DFT results

## RuCuAl2 (P4/mmm)
LDA results
electronic density of states near the Fermi level (within about 0.2 eV): 0.368 states/eV per atom
⟨v_F⟩: 6.425 10⁵ m/s

## half-Heusler YPdBi (F-43m)
GGA-PBE results
B_0: 78 GPa

## PtGe (F-43m)
RPBE results
calculated energy gap: 0.00 eV
expt.: PtGe (B31, Pnma): band gap = 0 eV (a metal, no gap)

## In2SbF (P-6m2), at 1 GPa
LDA results
remark: doubtful
electronic density of states near the Fermi level (within about 0.2 eV): 0.411 states/eV per atom

## SnCSi14 (P-42m)
GGA-PBEsol results
remark: without LO-TO splitting
highest-frequency Γ mode without LO–TO splitting: 616 cm⁻¹

## InSe, 2D sheet
GGA-PBEsol results
ΔE_f: -0.48 eV atom⁻¹

## TiO2(B) (C2/m), +0.8% equibiaxial strain in (001)
LDA results
conduction-band effective mass: 2.04 m₀
expt.: unstrained TiO2 (anatase, I41/amd): electron mass = 1 m_e (smallest effective mass, slightly oxygen-deficient)

## MgAl2HfO6 (R32)
MACE-MPA-0 (machine-learned potential) results
remark: without LO-TO splitting
highest-frequency Γ mode without LO–TO splitting: 741 cm⁻¹

## SrAu2ZrSe4 (Imm2)
MS2 results
electronic density of states near the Fermi level (within about 0.2 eV): 0.138 states/eV per atom

## CoPt3Si4 (I4mm)
MACE-MPA-0 (machine-learned potential) results
average volume per atom: 13.7 Å3/atom

## AgTe2Se (I4/mmm), -1.5% uniaxial strain along [001]
r²SCAN results
a: 5.836 angstrom
c-axis lattice parameter: 6.045 angstrom
crystal density: 7.131 g/cm³
mean distance to the closest neighbouring atom: 2.918 angstrom
smallest first-neighbour distance of tellurium: 2.918 angstrom
maximum first-shell bond length around tellurium: 3.023 angstrom

## PbCdS2 (Cm), -2.25% uniaxial strain along [001]
HSE06@PBE results
calculated min. direct gap: 1.950 eV

## Fe2PtNi (Cmmm), -1.5% equibiaxial strain in (010)
GGA-PBEsol results
net magnetization: 1.57 Bohr magnetons per atom

## PbSi2C2Sn (Imm2)
r²SCAN results
average volume per atom: 17.4 Å3/atom

## VFeCl6, 2D sheet
GGA-PBEsol results
mean distance to the closest neighbouring atom: 2.329 angstrom
out-of-plane distance between the outermost atoms: 2.696 angstrom
⟨d⟩ from the Cl site to its 2 NNs: 2.351 angstrom

## In2SeS (R3m)
PBE+D3 results
average volume per atom: 28.3 Å3/atom

## I2O5 (P21/c)
MACE-MPA-0 (machine-learned potential) results
average volume per atom: 16.8 Å3/atom

## LuAlO3 (R-3), at the lattice parameters of ScAlO3
LDA results
calculated energy gap: 4.75 eV

## In2Ga2SeTe3 (Fmm2), +2.4% biaxial strain in the (001) plane
GGA-PBE results
remark: doubtful
ε_zz (z normal to the (001) plane): -1.573 %

## CoGa3 (P42/mnm)
LDA results
remark: doubtful: it includes the strain energy of another functional's geometry
ΔE_f: -0.32 eV atom⁻¹
expt.: formation enthalpy = -117.6 kJ/mol, or -0.3047 eV/atom (powder, 298 K, direct synthesis calorimetry)

## FeCoPtNi (Pmmm), +1.6% biaxial strain in the (001) plane
SevenNet-l3i5 (machine-learned potential) results
total energy per atom referenced to zero strain: 5.409 meV per atom
mean in-plane normal stress in the tension-positive convention: 4.205 GPa

## IrPt7Si8 (Pm), -3% equibiaxial strain in (100)
r²SCAN results
maximum first-shell bond length around platinum: 2.950 angstrom
ε_zz (z normal to the (100) plane): 2.957 %

## BaAl2 (Fd-3m), at the lattice parameters of CaAl2
SevenNet-l3i5 (machine-learned potential) results
G_VRH: 25.91 GPa
polycrystalline Young's modulus (Hill): 71.89 GPa
elastic stiffness coefficient c11: 166.5 GPa
elastic stiffness coefficient c12: 76.45 GPa
elastic stiffness coefficient c44: 17.59 GPa
Poisson's ratio (Voigt–Reuss–Hill average): 0.387

## KLiAu2 (P4/mmm), at 2 GPa
MACE-MPA-0 (machine-learned potential) results
average volume per atom: 21.1 Å3/atom

## BaMnSb2 (I4/mmm), ε = +1.5% along [110], all other strain components zero
SevenNet-l3i5 (machine-learned potential) results
total energy per atom referenced to zero strain: 1.441 meV per atom
longitudinal stress in uniaxial tension (+) or compression (−): 0.982 GPa

## Cr2CN (P-6m2), under biaxial strain of +2.4% in the (10-10) plane, other dimensions fixed
PET-OMat-S (machine-learned potential) results
total energy per atom referenced to zero strain: 25.42 meV per atom
mean in-plane normal stress in the tension-positive convention: 19.50 GPa

## Ta4Co7Ag (C2/m)
EAM (force field) results
remark: without LO-TO splitting
highest-frequency Γ mode without LO–TO splitting: 404 cm⁻¹

## AlTaS4 (Cmmm)
GGA-PBE results
average volume per atom: 20.0 Å3/atom

## ScY2Al3N6 (P3m1)
GGA-PBEsol results
average volume per atom: 13.4 Å3/atom

## Al2Se2ClBr (Pmm2), +1.2% equibiaxial strain in (001)
PBE+D3(BJ) results
calculated min. direct gap: 1.497 eV

## NiCoAl (F-43m)
EAM (force field) results
B_0: 118 GPa

## LiIn (Pm-3m)
GGA-PBE results
average volume per atom: 20.1 Å3/atom
expt.: LiIn (Fd-3m): volume = 19.53 Å³/atom (diffraction)